GFN1-xTB (tight binding) predicts that w-boron nitride (5 GPa) has an electron band mass of 1.14 m0.
RPBE gives zinc-blende cadmium selenide (F-43m, No. 216) (-0.5% (001) biaxial strain) an electron band mass of 0.06 m0. Experiment gives CdSe (F-43m) an electron mass of 0.119 m_e (film, doped, 10.5 nm, 4.2 K, cyclotron resonance).
PBE gives gallium phosphide (GaP) an electron band mass of 0.32 m0. Experiment gives it an electron mass of 0.34 m_e (minimum on [100] axis, liquid-helium temperature).
PBEsol predicts that Lu1 Rb1 Te2 (R-3m, No. 166) has an electron band mass of 0.42 m0.
vdW-DF-cx gives antifluorite lithium selenide (Fm-3m, No. 225) (8 GPa) an electron band mass of 0.35 m0.
PBEsol+D3 gives Mg3 S1 Te2 (I-4m2, No. 119) an electron band mass of 0.22 m0.
r²SCAN predicts that rutile tin dioxide (P4_2/mnm, No. 136) (-1.6% (001) biaxial strain) has an electron band mass of 0.22 m0. Experiment gives unstrained SnO2 (P42/mnm) an electron mass of 0.3 m_e (density-of-states).
PBE+D3(BJ) gives Cd1 O4 Zn3 (P-43m, No. 215) (using the MgZn3O4 cell parameters) an electron band mass of 0.11 m0.
PBE gives Al1 Ge1 H1 Sr1 (P3m1, No. 156) (+1% (0001) biaxial strain) an electron band mass of 0.22 m0.
LDA gives nitratine (sodium nitrate) (2.5 GPa) an electron band mass of 2.62 m0.
PBE+D3 gives antifluorite Rb2Se (Fm-3m) an electron band mass of 0.31 m0.
GLLB-SC gives hafnon (hafnium silicate) (3 GPa) (remark: doubtful) an electron band mass of 2.21 m0.
PBEsol predicts that Al2 Ru1 Ti1 (F-43m, No. 216) has an electron band mass of 0.42 m0.
AM05 gives calcite CaCO3 (R-3c) (+3% uniaxial strain along [0001]) (remark: doubtful) an electron band mass of 1.85 m0.
WC gives zinc-blende GaAs (F-43m) an electron band mass of 0.02 m0. When it is measured, the electron mass is 0.068 m_e (zincblende, 300 K).
r²SCAN gives MgCN2 (R-3m) (+2.4% biaxial strain in the (0001) plane, other dimensions held) an electron band mass of 0.94 m0.
PBEsol predicts that aluminum nitride (AlN) (+2% biaxial strain in (0001), no Poisson relaxation) has an electron band mass of 0.28 m0.
PW91 gives GaBP2 (P-4m2) an electron band mass of 0.35 m0.
PBE predicts that C2 Si1 Zr1 (R3m, No. 160) (ε = +2.25% along [0001], all other strain components zero) has an electron band mass of 0.49 m0.
LDA gives Ag1 O2 Sc1 (P6_3/mmc, No. 194) an electron band mass of 0.59 m0.
PBE gives diamond (carbon) (-0.8% (001) biaxial strain) an electron band mass of 0.40 m0. In experiments on unstrained C (diamond, Fd-3m), the electron mass is 0.386 m_e (single crystal, conductivity, time-resolved cyclotron resonance).
PBE+D4 gives zinc-blende BP (F-43m) (at 2 GPa) an electron band mass of 0.30 m0. Experimentally, BP (zincblende, F-43m) at ambient pressure has an electron mass of 0.67 m_e (300 K).
MS2 gives fluorite cerium dioxide (+0.75% (001) biaxial strain) (remark: doubtful) an electron band mass of 3.24 m0.
PBE gives zinc-blende cadmium sulphide (-1.2% (001) biaxial strain) an electron band mass of 0.12 m0. When unstrained CdS (P63mc) is measured, the electron mass is 0.2 m_e (0 K).